Computed values

* BaZnF$_4$ in R-3m, under 15 GPa pressure: PBE+D3(BJ) volume 12.5 Å³ per atom; vs expt.: BaZnF4 (Cmc21) at ambient pressure: volume = 14.83 Å³/atom (150 K, diffraction)
* Ti4Si3Ge in P2/m: MACE-MPA-0 (machine-learned potential) (remark: doubtful) volume 14.9 Å³ per atom
* CoPtPdNi in Cmmm, under uniaxial strain of +1.5% in the [001] direction: PBE volume 13.5 Å³ per atom
* InGaScN$_3$ in I4mm: PBE volume 12.1 Å³ per atom
* alpha-TiO, biaxial ε$_∥$ = +2%, (001) plane: r2SCAN volume 11.0 Å³ per atom; vs expt.: unstrained TiO (C2/m): volume = 10.80 Å³/atom (diffraction)
* Hf$_2$WMo$_3$N$_6$ in P3m1, under uniaxial strain of +1.6% in the [0001] direction: PBEsol volume 10.5 Å³ per atom
* Sr$_3$ZrTiO$_7$ in I4mm: MACE-MPA-0 (machine-learned potential) volume 14.4 Å³ per atom
* MgLa$_2$O$_4$ in I4/mmm, under uniaxial strain of +0.8% in the [110] direction: SevenNet-0 (machine-learned potential) volume 13.9 Å³ per atom
* Tl$_3$Ge in P6$_3$/mmc: PBEsol volume 25.9 Å³ per atom
* Ga$_2$PSb in P3m1: revTPSS volume 24.4 Å³ per atom
* orthorhombic NbPO5 in Pnma, +1% uniaxial strain along [100]: PET-OMat-S+D3(BJ) (machine-learned potential) volume 15.1 Å³ per atom; vs expt.: unstrained NbPO5 (Pnma): volume = 14.25 Å³/atom (diffraction)
* Ga$_3$AlAs$_4$ in Cm, under uniaxial strain of +1.5% in the [001] direction: PBEsol volume 23.1 Å³ per atom
* Ge$_3$C in P-3m1: GFN1-xTB (tight binding) volume 18.5 Å³ per atom
* InGa3Sb4 in P3m1, -3% biaxial strain in the (0001) plane: PBE volume 30.4 Å³ per atom
* Sr$_2$ZrTiO$_6$ in Pmm2: MACE-MPA-0 (machine-learned potential) volume 13.8 Å³ per atom
* RhCu3Al8 in C2, +1.2% biaxial strain in the (001) plane: LDA volume 14.5 Å³ per atom